compound, space group, system, functional, remark, result, experiment
Lu4Ti3O12, P-1, (10-2) surface, r2SCAN meta-GGA, -, surface energy 0.9 J/m^2, -
Cd2TeSe, P-4m2, -, HSE06+D3, -, formation enthalpy -0.6 eV/atom, -
alpha-SnWO4, -, P_i defect, "the study of a defect (r2SCAN, against HSE06's band edges)", -, defect formation energy at mid-gap under the most favorable growth conditions 1.38 eV; interstitial formation energy at mid-gap (elemental reference) -0.36 eV, -
YBi12O20, I23, -, r2SCAN meta-GGA, -, formation enthalpy -1.4 eV/atom, -
PbGeS2(001) surface, P2_1/m, -, r2SCAN+rVV10, about 1.3 eV more on a face of like energy, semilocal ionization energy 4.12 eV; χ (semilocal DFT) 2.89 eV, -
Ag5Hg, Cmmm, -, r2SCAN+rVV10, -, calculated energy band gap 0.0 eV, -
Sb5Se5S2, C2/m, -, r2SCAN+rVV10, -, net spin moment 0.0 μ_B/atom, -
K3SbSe4, R3c, -, HSE06 hybrid DFT, -, calculated E_g (direct) 2.39 eV; calculated E_g (with SOC) 2.33 eV, -
Pt7Au, Fm-3m, Ar_i defect, r2SCAN meta-GGA, "for that concentration alone, with the framework broken", binding energy (BE) of one additional Ar atom -9.73 eV, -
Rh2Cd2B, Cmcm, -, r2SCAN meta-GGA, -, shear modulus μ 56 GPa; tensile modulus 150 GPa, -
NbIrZn(210) surface, F-43m, -, r2SCAN meta-GGA, -, surface energy 1.2 J/m^2, -
NiAs-type TiSe, -, -, r2SCAN meta-GGA, -, max. atomic moment 1.03 μB; J_s 0.00 T; magnitude of the spin polarisation of the Fermi-level density of states 0.00 %; magnetic energy difference ΔE = E_other − E_FM (lowest-energy other order) -61 meV per magnetic atom, -
Ga3AsS3, Cm, -, r2SCAN+rVV10, -, shear modulus μ 29 GPa; tensile modulus 73 GPa, -
Sr7Bi16CuO48, C2/m, -, HSE06 hybrid DFT, the magnetic order is undecided, net spin moment 0.0 μ_B/atom, -
CaSnGeO5, P-1, -, r2SCAN meta-GGA, -, bulk modulus 115 GPa, -
ZrCu2Cd(111) surface, Fm-3m, -, r2SCAN meta-GGA, -, work function φ 4.4 eV, -
Sc3Zr2In3, Immm, -, r2SCAN meta-GGA, the magnetic order is undecided, max. atomic moment 0.36 μB; J_s 0.00 T; magnitude of the spin polarisation of the Fermi-level density of states 0.00 %; magnetic energy difference ΔE = E_other − E_FM (lowest-energy other order) -4 meV per magnetic atom, -
PrNi2GeP, P4/nmm, -, r2SCAN meta-GGA, -, bulk modulus 128 GPa, -
Ba8Bi4O17, Cm, (001) surface, r2SCAN meta-GGA, -, surface energy 0.6 J/m^2, -
LaIr3Ge2, P6/mmm, -, r2SCAN meta-GGA, -, formation enthalpy -0.7 eV/atom, -
Hf3SiO(010) surface, Cmcm, -, r2SCAN+rVV10, -, surface energy 1.9 J/m^2, -
LiBC, P6_3/mmc, -, HSE06 hybrid DFT, -, net spin moment 0.0 μ_B/atom, -
Ca8Ta11AsO38(110) surface, P2, -, r2SCAN meta-GGA, -, surface energy 1.0 J/m^2, -
Mg2TeCl2, R-3m, -, HSE06+D3, -, net spin moment 0.0 μ_B/atom, -
BaAl2Ge2(001) surface, Pnma, -, r2SCAN meta-GGA, "on (001), N next to Al and Ba, H to Ge", "adsorption energy ΔE_ads of NH3 dissociated into neighboring fragments, calculated with r2SCAN -1.15 eV", -
Ba2IrO4, I4/mmm, -, r2SCAN meta-GGA, the magnetic order is undecided, max. atomic moment 0.40 μB; J_s 0.09 T; magnitude of the spin polarisation of the Fermi-level density of states 33 %; magnetic energy difference ΔE = E_other − E_FM (lowest-energy other order) 0.0 meV per magnetic atom, "ordered moment 0.34 μB (for Ir, muon spin rotation)"
ilmenite-type ZnTiO3, -, -, HSE06 hybrid DFT, -, calculated energy band gap 4.9 eV, band gap 3.1 eV
Cu2ZnSiTeS3, Cm, "neutral V_Te defect, Te-rich", HSE06 hybrid DFT, -, defect formation enthalpy ΔH_f 2.2 eV, -
ZrGa26As27, F-43m, -, r2SCAN meta-GGA, -, volume per atom 23 Å³ per atom, -
Fe17Ti11O42, P1, -, r2SCAN+U, -, volume per atom 10 Å³ per atom, -
quartz (SiO2), P3_221, N_O defect, "the study of a defect (r2SCAN, against HSE06's band edges)", -, defect formation energy at mid-gap under the most favorable growth conditions 2.42 eV, -
AgMg2InSe4, Pmn2_1, -, "a hybrid's calculation of manganese's light (HSE06 ΔSCF on r2SCAN+U's structure, scaled to measurement)", -, luminescence energy of divalent manganese 2.144 eV, -